Computed values

formula & space group & case & theory & remark & result & experimental value \\
\hline
tetragonal CrPt$_{5}$P & P4/mmm, No. 123 & - & r²SCAN & - & average DOS within approximately ±0.2 eV of the Fermi level 0.679 states/eV per atom; spin polarization P close to the Fermi level 74.59 %; maximum local spin moment 3.123 μ_B & - \\
tetragonal Sr$_{2}$PtCd$_{3}$Ga$_{4}$ & P$\bar{4}$m2, No. 115 & same cell size and shape as Sr$_{2}$PtZn$_{3}$Ga$_{4}$ & HISS & - & average DOS within approximately ±0.2 eV of the Fermi level 0.326 states/eV per atom & - \\
rhombohedral MgSn$_{3}$S$_{2}$Se$_{2}$ & R$\bar{3}$m, No. 166 & - & GGA-PBEsol & - & average DOS within approximately ±0.2 eV of the Fermi level 0.052 states/eV per atom & - \\
cubic Mo$_{7}$Ru & Im$\bar{3}$m, No. 229 & - & r²SCAN & - & average DOS within approximately ±0.2 eV of the Fermi level 0.973 states/eV per atom; VRH shear modulus G 112.7 GPa; modulus of elasticity (Hill average) 297.7 GPa; c$_{11}$ 441.1 GPa; c$_{12}$ 193.9 GPa; c$_{44}$ 106.0 GPa & - \\
cubic Ba$_{2}$SrIrS$_{6}$ & Fm$\bar{3}$m, No. 225 & - & r²SCAN & doubtful: a missing or small moment may come from starting with too little spin, or none & average DOS within approximately ±0.2 eV of the Fermi level 1.349 states/eV per atom & - \\
tetragonal Lu$_{2}$Ni$_{4}$InSi$_{3}$ & P$\bar{4}$m2, No. 115 & same cell size and shape as La$_{2}$Ni$_{4}$InSi$_{3}$ & r²SCAN & - & average DOS within approximately ±0.2 eV of the Fermi level 0.539 states/eV per atom & - \\
monoclinic ZrTaFe$_{7}$ & Cm, No. 8 & - & SCAN+rVV10 & - & average DOS within approximately ±0.2 eV of the Fermi level 0.645 states/eV per atom; spin polarization P close to the Fermi level -26.19 %; maximum local spin moment 2.441 μ_B & - \\
rhombohedral Mg$_{4}$Pt$_{2}$Ag & R$\bar{3}$m, No. 166 & - & LDA (VWN) & - & average DOS within approximately ±0.2 eV of the Fermi level 0.351 states/eV per atom & - \\
monoclinic Zr$_{3}$Ni$_{4}$Zn$_{2}$ & C2/m, No. 12 & - & mBEEF & - & average DOS within approximately ±0.2 eV of the Fermi level 0.649 states/eV per atom & - \\
hexagonal YRh$_{3}$Si$_{2}$ & P6/mmm, No. 191 & - & HSE & - & average DOS within approximately ±0.2 eV of the Fermi level 0.203 states/eV per atom & - \\
FeMnPt3Ni & P4mm & at 6 GPa & WC & not the ground state & average DOS within approximately ±0.2 eV of the Fermi level 1.249 states/eV per atom; spin polarization P close to the Fermi level 9.14 %; maximum local spin moment 3.180 μ_B & - \\
orthorhombic TiCo & Pnma, No. 62 & - & GGA-PBEsol & - & average DOS within approximately ±0.2 eV of the Fermi level 0.838 states/eV per atom; VRH shear modulus G 47.04 GPa; modulus of elasticity (Hill average) 129.4 GPa; Voigt-Reuss-Hill Poisson ratio ν$_{VRH}$ 0.376; longitudinal acoustic velocity (polycrystalline average) 5.837 km s⁻¹; transverse acoustic velocity v$_{T}$ in polycrystalline form 2.604 km s⁻¹ & TiCo (Pm-3m): shear modulus 54 GPa, Young's modulus 143 GPa \\
hexagonal Lu$_{3}$O & P6$_{3}$/mcm, No. 193 & - & GGA-PBEsol & - & average DOS within approximately ±0.2 eV of the Fermi level 0.930 states/eV per atom & - \\
rhombohedral rhenium triboride (ReB$_{3}$) & R$\bar{3}$m, No. 166 & +3% biaxial strain in (0001), no Poisson relaxation & r²SCAN & - & average DOS within approximately ±0.2 eV of the Fermi level 0.358 states/eV per atom; mean in-plane stress (negative in compression) 18.15 GPa & - \\
monoclinic Sb$_{2}$RuFeO$_{6}$ & Cm, No. 8 & - & GGA-PBEsol & - & average DOS within approximately ±0.2 eV of the Fermi level 0.661 states/eV per atom; spin polarization P close to the Fermi level -35.10 %; maximum local spin moment 3.669 μ_B & - \\
orthorhombic LaBi$_{2}$ & Cmcm, No. 63 & - & LDA & - & average DOS within approximately ±0.2 eV of the Fermi level 0.537 states/eV per atom & - \\
orthorhombic Ti$_{4}$NiCu$_{3}$ & Pmm2, No. 25 & - & GGA-PBEsol & - & average DOS within approximately ±0.2 eV of the Fermi level 0.605 states/eV per atom & - \\
rhombohedral CoCuSn$_{6}$ & R$\bar{3}$, No. 148 & - & r²SCAN & - & average DOS within approximately ±0.2 eV of the Fermi level 0.537 states/eV per atom & - \\
tetragonal Hf$_{3}$FeIr$_{2}$ & P4/mmm, No. 123 & (001) plane strained biaxially by -1.2% & GGA-PBEsol & doubtful & average DOS within approximately ±0.2 eV of the Fermi level 0.743 states/eV per atom & - \\
monoclinic Ti$_{5}$NbC$_{2}$ & Pm, No. 6 & - & AM05 & - & average DOS within approximately ±0.2 eV of the Fermi level 0.738 states/eV per atom & - \\
Ti2Nb2MoNi & P4mm & +3% biaxial strain in the (110) plane & HSE & - & average DOS within approximately ±0.2 eV of the Fermi level 0.767 states/eV per atom & - \\
monoclinic cobalt digermanide (CoGe$_{2}$) & C2/m, No. 12 & - & GGA-PBEsol & - & average DOS within approximately ±0.2 eV of the Fermi level 0.471 states/eV per atom; VRH shear modulus G 64.87 GPa; modulus of elasticity (Hill average) 168.7 GPa; Voigt-Reuss-Hill Poisson ratio ν$_{VRH}$ 0.300; longitudinal acoustic velocity (polycrystalline average) 5.322 km s⁻¹; transverse acoustic velocity v$_{T}$ in polycrystalline form 2.842 km s⁻¹ & - \\
rhombohedral Hg$_{4}$SnSe$_{2}$Te$_{3}$ & R3m, No. 160 & - & rSCAN & - & average DOS within approximately ±0.2 eV of the Fermi level 0.266 states/eV per atom & - \\
tetragonal Mn$_{4}$CoAl$_{5}$ & P4/mmm, No. 123 & - & AM05 & - & average DOS within approximately ±0.2 eV of the Fermi level 0.478 states/eV per atom; spin polarization P close to the Fermi level -29.48 %; maximum local spin moment 2.218 μ_B & - \\
orthorhombic Zr$_{3}$SnN & Cmcm, No. 63 & - & HSE & - & average DOS within approximately ±0.2 eV of the Fermi level 0.349 states/eV per atom & - \\
cubic MoNi$_{7}$ & Fm$\bar{3}$m, No. 225 & - & r²SCAN & - & average DOS within approximately ±0.2 eV of the Fermi level 1.052 states/eV per atom; spin polarization P close to the Fermi level -32.98 %; maximum local spin moment 0.911 μ_B & - \\
tetragonal W$_{2}$AuAl & I4/mmm, No. 139 & - & r²SCAN & - & average DOS within approximately ±0.2 eV of the Fermi level 0.536 states/eV per atom; avg. Fermi velocity v$_{F}$ 4.918 10⁵ m/s & - \\
tetragonal Ag$_{4}$Cu$_{3}$Al & I4/mmm, No. 139 & same cell size and shape as Pt$_{4}$Cu$_{3}$Al & r²SCAN & - & average DOS within approximately ±0.2 eV of the Fermi level 0.287 states/eV per atom & - \\
CoO & P42/mmc & - & MS0 & - & average DOS within approximately ±0.2 eV of the Fermi level 0.625 states/eV per atom; avg. Fermi velocity v$_{F}$ 1.531 10⁵ m/s; spin polarization P close to the Fermi level -94.46 %; maximum local spin moment 1.033 μ_B & CoO (rock salt, Fm-3m): ordered moment 3.8 μB (for Co) \\
Pd4Cu3Ge & I4/mmm & +1.2% biaxial strain in the (001) plane & GGA-PBEsol & - & average DOS within approximately ±0.2 eV of the Fermi level 0.324 states/eV per atom; strain energy E$_{s}$ 2.087 meV per atom; mean in-plane stress (negative in compression) 2.224 GPa & - \\
rhombohedral Mg$_{4}$CoPd$_{2}$Ag & R$\bar{3}$m, No. 166 & - & GGA-PBEsol & not the ground state & average DOS within approximately ±0.2 eV of the Fermi level 0.496 states/eV per atom; spin polarization P close to the Fermi level -12.85 %; maximum local spin moment 0.757 μ_B & - \\
tetragonal Ni$_{3}$Pt$_{4}$Cu & P4/mmm, No. 123 & at a pressure of 2.5 GPa & HSE & - & average DOS within approximately ±0.2 eV of the Fermi level 0.337 states/eV per atom; spin polarization P close to the Fermi level -30.25 %; maximum local spin moment 1.325 μ_B & - \\